PbGeS2 (Pmc21), -1.5% uniaxial strain along [100]; rev-vdW-DF2; mean electron mass: 0.32 m_e
Ba2InSbSe5 (Cmc21), -3% biaxial strain in the (001) plane; LDA; mean electron mass: 0.19 m_e
NiAl7 (C2/m), -2.25% biaxial strain in the (001) plane; EAM (force field); volume: 14.8 Å³/atom
orthorhombic antimony selenide (Pnma), +3% biaxial strain in the (100) plane; vdW-DF; computed smallest direct gap: 0.939 eV; vs experiment: unstrained Sb2Se3 (orthorhombic, Pnma): smallest direct gap 1.17 eV (298 K)
GeBi2Se2Te2, sheet; r2SCAN (remark: doubtful); electron affinity: 5.56 eV
Ta4Mo2RuCo (R-3m), -2% biaxial strain in the (0001) plane; MACE-MPA-0 (machine-learned potential); energy relative to the unstrained cell: 17.38 meV/atom; mean in-plane stress, positive in tension: -8.839 GPa
Ag5PS4Cl2 (Amm2), +1.6% biaxial strain in the (010) plane, other dimensions held; GLLB-SC; mean electron mass: 0.25 m_e
YTiAl2O6 (I-42m); mBJ; net moment: 0.10 μB/atom
MnP-type nickel monosilicide; PET-OMAD-S (machine-learned potential); volume: 11.8 Å³/atom; vs experiment: volume 12.15 Å³/atom (diffraction)
Rb2Y2S3O (Pm); PBE (remark: doubtful); hole mass (harmonic mean over directions): 0.679 m_e
ZrNb3C2N2 (P3m1); PBEsol; volume: 11.0 Å³/atom
LaYO3 (lanthanum yttrium oxide) (P3m1); HSEsol; computed smallest direct gap: 5.895 eV
SrAl2Se4 (Cccm), on the lattice of SrGa2Se4; PBEsol (remark: doubtful); hole mass (harmonic mean over directions): 0.677 m_e
BaNi2PAs (P4mm), no spin; TPSS (remark: doubtful: it includes the strain energy of another functional's geometry); energy relative to the ferromagnetic start: 8.59 meV per Ni atom
Y9Sc2InN12 (C2/m), +2% uniaxial strain along [001]; PBE; hole mass (harmonic mean over directions): 0.441 m_e; energy relative to the unstrained cell: 5.043 meV/atom; uniaxial stress, positive in tension: 5.868 GPa
Ga2BP3 (P3m1), at 1.5 GPa; HSE06; computed smallest direct gap: 1.780 eV